When the (110) surface of body-centered cubic molybdenum (4.5 Å film) is calculated with revPBE (remark: doubtful: it includes the strain energy of another functional's geometry), the surface energy is 2.59 J/m2. As measured, Mo (Im-3m) has a mean surface energy of 1.96 J/m² (solid-vapor, at the melting point).
We ran PBE on the (11-20) surface of IrPtAu2 in P-6m2, no. 187 (4.1 Å film) (remark: doubtful: it includes the strain energy of another functional's geometry) and found that its surface energy is 1.45 J/m2.
When Ga2Al4As2PSb3 in Pm, no. 6 is calculated with PBEsol, the Vickers hardness (empirical estimate) is 5.258 GPa, the longitudinal speed of sound in a polycrystal is 4.998 km/s, the transverse speed of sound in a polycrystal is 2.832 km/s and the elastic Debye temperature is 319.4 K.
We ran r2SCAN on a neutral O vacancy (next to 4 Mg and 2 Zn) in Mg3ZnO4 in Pm-3m (32-atom cell, from the pure elements) and found that its formation energy is 6.21 eV.
When the (010) surface of ZrPtSi in Pnma, no. 62 (7.8 Å film) is calculated with PBEsol (remark: doubtful: it includes the strain energy of another functional's geometry), the surface energy is 2.54 J/m2.
When HfZrSi2O8 in Imm2, no. 44 is calculated with PBEsol, the density is 6.151 g/cm³, the mean distance to the nearest neighbour is 1.807 Å, the lattice constant a is 6.373 Å, the lattice constant b is 6.406 Å, the lattice constant c is 6.003 Å and the mean distance from Si to its 6 nearest neighbours is 1.844 Å.
We ran SevenNet-0 (machine-learned potential) on a neutral phosphorus-on-aluminum antisite (P_Al) (site 8 of 8) in Al12P9Sb2As in Cm, no. 8 (24-atom cell, from the pure elements) and found that its formation energy is 1.98 eV.
We ran r2SCAN on the (11-20) surface of BaSi2 (barium silicide) in P6/mmm, no. 191 (12.3 Å film) and found that its work function is 3.02 eV.
We ran PBE on nitrogen on the oxygen site (N_O) (site 1 of 4) in Ca2WMoO8 in C2, no. 5 (6.25% N) and found that its net spin moment of the cell is 1 μB and its largest spin moment on one atom is 0.501 μB.
When InGa2As3 in Cmc21, no. 36 is calculated with PBEsol, the formation energy is -0.25 eV/atom.
When the (100) surface of InGa2PAs2 in Imm2, no. 44 (4.0 Å film) is calculated with PBEsol, the electron affinity is 3.83 eV.
We ran PBE+D3(BJ) on Sn4S5Te2Se in Pm, no. 6 and found that its mean distance from Se to its 3 nearest neighbours is 2.721 Å and its mean distance from Te to its 3 nearest neighbours is 2.895 Å.
When an atomically thin sheet of Ti2SSe3 is calculated with LDA, the lattice constant a is 6.809 Å, the mean distance to the nearest neighbour is 2.456 Å, the height between the outermost atoms is 3.122 Å and the mean distance from Se to its 3 nearest neighbours is 2.510 Å.
When an atomically thin sheet of SnSSe in C2/m, no. 12 (3 layers) is calculated with HSE06@PBE, the theoretical band gap is 1.56 eV. When SnSSe (alloy, P-3m1) is measured, the band gap is 1.59 eV (nanostructure, diffuse reflectance).
We ran PBE on ScAlIn2O6 in R3 (remark: doubtful: it includes the strain energy of another functional's geometry) and found that its energy of mixing from ScInO3 and AlInO3 in the R32 structure is 0.571 meV/atom.
When a neutral vacancy on the oxygen sublattice (V_O) (next to 1 Ge and 2 Sn) in SnGeO4 in Pnc2, no. 30 (24-atom cell, from the pure elements) is calculated with PBE, the formation energy is 3.52 eV.
We ran LDA on the (110) surface of Cr2In in I4/mmm, no. 139 (4.3 Å film) and found that its work function is 4.95 eV.
We ran PBEsol on the (010) surface of sinoite (disilicon dinitride oxide) (11.0 Å film) and found that its surface energy is 2.18 J/m2.
We ran PBEsol+D3 on the (11-20) surface of MgZnSe2 in R3m, no. 160 (4.1 Å film) and found that its surface energy is 0.61 J/m2.
When a neutral Pt interstitial in SrPtSi in P213 (24-atom cell) is calculated with WC, the density of states within about 0.4 eV of the Fermi level is 0.290 states/eV per atom.
When antimony on the tellurium site (Sb_Te) in AgAlTe2 (silver aluminum ditelluride) in R-3m, no. 166 (1 in 14) is calculated with r2SCAN, the density of states within about 0.4 eV of the Fermi level is 0.326 states/eV per atom.
When the (11-20) surface of Na3Li3Sb2 in P3m1, no. 156 (7.6 Å film) is calculated with PBE+D3, the electron affinity is 2.68 eV.
When sulfur on the carbon site (S_C) in Si3C in R-3m, no. 166 (1 in 8) is calculated with GFN1-xTB (tight binding), the density of states within about 0.4 eV of the Fermi level is 0.108 states/eV per atom.
When Mn substituting for Ti in HfTiSi2 in Pmc21 (1 in 8) is calculated with AM05 (remark: doubtful: it includes the strain energy of another functional's geometry), the substitution energy is 2.13 eV.
When an atomically thin sheet of WS2 (tungsten(IV) sulfide) in P63/mmc, no. 194 (1 layer) is calculated with LDA (remark: doubtful: it includes the strain energy of another functional's geometry), the formation energy is -1.00 eV/atom.
We ran optB88-vdW on Hf2VC3 in Immm, no. 71 (remark: doubtful: it includes the strain energy of another functional's geometry) and found that its formation energy is -0.84 eV/atom.
We ran PBE on tellurium on the antimony site (Te_Sb) (site 1 of 4) in Ga5Al2As3Sb4 in R3m, no. 160 (8.33% Te) and found that its lattice constant a is 4.273 Å, its lattice constant c is 73.28 Å, its mean distance from the doped site to its 4 nearest neighbours is 2.759 Å and its change in volume per atom is 0.710 %.
We ran PBEsol on a neutral vacancy on the nitrogen sublattice (V_N) (site 2 of 2) in Ti2CN in P-3m1, no. 164 (48-atom cell, from the pure elements) and found that its formation energy is 2.95 eV.
When Li2ZnSi3 in P3m1, no. 156 is calculated with PBEsol (remark: doubtful: it includes the strain energy of another functional's geometry), the formation energy is -0.15 eV/atom.
We ran PBE on the (11-20) surface of CoNi2Si6 in P-3m1, no. 164 (5.7 Å film) and found that its work function is 4.95 eV.
When Zn2In2Se3S in P4/mmm is calculated with PET-OMat-S (machine-learned potential), the volume is 21.9 Å³/atom.
When antimony on the bismuth site (Sb_Bi) in Au4PbBi in I-4m2, no. 119 (under -0.8% of biaxial strain in the (001) plane, 1 in 4) is calculated with PBE, the density of states within about 0.4 eV of the Fermi level is 0.335 states/eV per atom.